Computed values

- Ra2BeF6 [I4/mmm]: r²SCAN0 formation energy -3.90 eV/atom
- Cs2AgGaF6 [Fm-3m]: r²SCAN+rVV10 magnetic moment 0.00 μB/atom
- Zn2Pt3O8 [R3m]: r²SCAN magnetic moment 0.00 μB/atom
- Ni3Si3Se2S [Pmn2_1]: PBE density 5.34 g/cm³, energy above competing phases 206 meV/atom, cohesive energy 4.36 eV/atom, states at Fermi level 0.18 per eV per atom
- CaThF6 [P-6]: r²SCAN electronic permittivity by r2SCAN 2.32
- NdZn4SbAs3 [R3m]: r²SCAN (remark: 4f levels left out) calculated band gap 0.00 eV
- SrCoSiO5 [P-1]: r²SCAN+U magnetic moment 0.12 μB/atom
- NaOsAsO6 [P312]: r²SCAN energy above competing phases 56 meV/atom
- MnGe4Te5 [Cm]: r²SCAN magnetic moment 0.00 μB/atom
- CeHgF6 [Pmn21]: r²SCAN formation energy -3.10 eV/atom
- chalcopyrite AgFeSe2 [I-42d], transition: Néel: PBE+U linear response Curie-Weiss temperature by linear response -871 K, magnon bandwidth by linear response 125 meV, magnon speed by linear response 50.7 km/s
- SmBiPo [P4/nmm]: the Hubbard-I limit (on PBEsol, with multiplets scaled to measurement) height of the empty 4f level above the Fermi level 1.00 eV, valence of the lanthanide in the Hubbard-I limit 3
- AcPtAl [P4/nmm]: r²SCAN density 10.33 g/cm³, energy above competing phases 85 meV/atom, cohesive energy 5.29 eV/atom, states at Fermi level 0.59 per eV per atom
- Tm2MgS4 thiospinel: PBE (remark: 4f levels left out) calculated least direct gap 1.91 eV
- PbBi2O4 [C2/m]: r²SCAN+rVV10 formation energy -1.26 eV/atom
- KAgBr3 [Pnma]: HSEsol formation energy -0.93 eV/atom
- Li8PtO6 [R-3]: r²SCAN+rVV10 volume 8.3 Å³/atom
- LiTa2O5(OH) [P1]: r²SCAN+rVV10 magnetic moment 0.00 μB/atom
- SiOS [R-3]: r²SCAN volume 19.4 Å³/atom
- cobalt oxyfluoride [Pnma]: r²SCAN+U calculated band gap 1.89 eV
- Ba3P4 [Fdd2]: HSE06 calculated least direct gap 1.11 eV
- Co4Fe3S8 [P222]: r²SCAN density 3.84 g/cm³, energy above competing phases 60 meV/atom, cohesive energy 4.25 eV/atom
- Li4EuP2 [R-3m]: r²SCAN magnetic moment 1.00 μB/atom
- Li2CoCrO4 [Imma]: r²SCAN+U density 4.71 g/cm³, energy above competing phases 12 meV/atom
- beryllium oxide [Cmc2_1]: r²SCAN density 3.00 g/cm³, energy above competing phases 10 meV/atom, cohesive energy 6.29 eV/atom [observed: BeO (P63mc): cohesive energy 1183.1 kJ/mol (298 K, enthalpy of atomisation at 298.15 K); BeO (bromellite, P63mc): density 3.02 g/cm³]
- KGe3NbO9 [P-6c2], compare: mixture: PBEsol band gap in PBEsol 3.41 eV
- CsNbO3 [P4mm]: r²SCAN volume 18.1 Å³/atom [observed: CsNbO3 (P21/c): volume 18.67 Å³/atom (diffraction)]
- manganese metavanadate [I4/mmm]: PBE+U formation energy -2.37 eV/atom [observed: MnV2O6 (C2/m): formation enthalpy -477.9 kcal/mol (powder, 298.15 K, from the elements, solution calorimetry)]
- PbFCl-type praseodymium oxychloride: HSE06 (remark: 4f levels left out) calculated band gap 5.97 eV
- BiCoF6 [P4_2/mcm], double counting: following, kelvin: 600: PBEsol+DMFT at 600 K magnetic ions' share of the states at the poorer edge of the gap by DMFT, taken as 0 if there is no gap or a wide band sets it 95 %
- Co3Fe2F15 [P1]: r²SCAN+U largest atomic moment 4.04 μB, magnetisation 0.00 T, lead of parallel spins over the best other order -183 meV per magnetic atom
- FeClF2 [Cc]: r²SCAN+U density 3.30 g/cm³, energy above competing phases 65 meV/atom